DFT results

Compound; Space group; System; experiment; Functional; Remark; Theoretical band gap [eV]
WCr5; P-1; -; -; optB88-vdW; -; 0.0
L21 NbCo2Al; -; -; -; LAK; -; 0.0
BaIn2Ga; Amm2; -; -; HSE06; -; 0.0
ReCr2O6; P42/mnm; (100) surface, 9.0 Å film; -; HSE06; doubtful: the cells may be in different spin or electronic states, so their differences needn't come from the stated change; 0.8
SrSO2; Aea2; -; -; HSE06; -; 3.6
PbAt2; P63mc; -; -; SCAN; -; 1.7
(11-20)-oriented ordered In0.5Al1.5NP surface; P3m1; 7.0 Å film; -; HSEsol; -; 1.6
LaRhAsF; P4/nmm; -; -; PBEsol; -; 0.0
YZrGe; I4/mmm; -; -; HSE12s; -; 0.0
(100)-oriented Ga5NAs4 surface; Imm2; 3.8 Å film; -; LDA; -; 1.9
(10-10)-oriented In2GaAs2Sb surface; P-3m1; 6.8 Å film; -; HSE06; -; 0.0
(110)-oriented Mo5Pt4 surface; I4/mmm; 11.8 Å film; -; HSE06; -; 0.0
(0001)-oriented TaCo3 surface; P63/mmc; 6.2 Å film; -; HSE03; -; 0.0
Sr2Au2Ge3; Cmcm; -; -; HSE06; -; 0.0
SbAs; Imm2; -; SbAs (R3m): band gap = 0 eV (metallic, no gap); N12-SX; -; 0.0
RhMnNi2Se8; C2/m; -; -; HSE06; not the ground state; 0.0